DFT results

* CoNiGeSi3 (R3m), +1.6% uniaxial strain along [0001]: hybrid DFT (HSE06) volume 13.1 Å³ per atom
* RhPd (R3̄m): HISS volume 14.1 Å³ per atom
* In3AlPNSb2 (Pm): BEEF-vdW volume 26.2 Å³ per atom
* Ba₂HFCl₂ (P4̄m2): TPSS volume 23.3 Å³ per atom
* TaO (R3̄m), under 8 GPa: MACE-MPA-0 (machine-learned potential) volume 11.2 Å³ per atom; vs experiment: TaO (Fm-3m) at ambient pressure: volume = 10.81 Å³/atom (diffraction)
* LiRhIn₂ (Fm3̄m): DFT (r2SCAN) volume 16.9 Å³ per atom
* KPN2 (Fd-3m): PET-MAD-S 1.6 (machine-learned potential) volume 12.7 Å³ per atom
* HfCuPtPd (Pmmm): DFT (r2SCAN) volume 15.5 Å³ per atom
* BaCF (C2/m), biaxial ε∥ = -1.2%, (001) plane: PET-MAD-S 1.6 (machine-learned potential) volume 21.2 Å³ per atom
* ordered Hg₀.₂₅Zn₀.₇₅S₀.₂₅Te₀.₇₅ (R3m): MACE-MPA-0 (machine-learned potential) volume 29.1 Å³ per atom
* ordered InP₀.₂Sb₀.₈ (R3m): BLYP volume 37.2 Å³ per atom
* ordered CdSe₀.₆Te₀.₄ (Imm2): DFT (PBEsol) (remark: doubtful: two programs disagree under PBEsol) volume 30.4 Å³ per atom